MnFe7 (space group Fm-3m)
functional: DFT-PBEsol
remark: doubtful
magnetic moment per atom: 0.19 μB/atom

LaPdCuZn (space group R3m)
functional: optB88-vdW
calculated Eg: 0.00 eV

Cu3AsS4 (space group P-43m), uniaxial strain ε = +1% along [110]
functional: PET-OMat-S (machine-learned potential)
strain energy Es: 0.377 meV per atom
applied uniaxial stress (σ > 0 for tension): 0.702 GPa

ordered Zn0.5Cd0.5P2 (space group Pc)
functional: DFT (LDA)
remark: doubtful: it includes the strain energy of another functional's geometry
alloy formation enthalpy from the Pna21 parent compounds CdP2 and ZnP2: 14.20 meV per atom

CuAu-ordered Ga0.5Al0.5N
functional: DFT-r2SCAN
calculated Eg: 3.36 eV

ordered Ta0.5Nb0.5SbO5 (space group Amm2)
functional: DFT-PBEsol
static εr: 12.4

B2 TiRu (space group Pm-3m), -4.5% uniaxial strain along [111]
functional: DFT-HSE06
cell volume per atom: 14.0 Å3/atom
experiment: unstrained TiRu (Pm-3m): volume = 14.47 Å³/atom (diffraction)

CaYSeS (space group R3m), shear strain of +2.4% between the [0001] and [1-100] directions
functional: MACE-MPA-0 (machine-learned potential)
remark: without LO-TO splitting
highest Γ-point phonon frequency: 253 cm⁻¹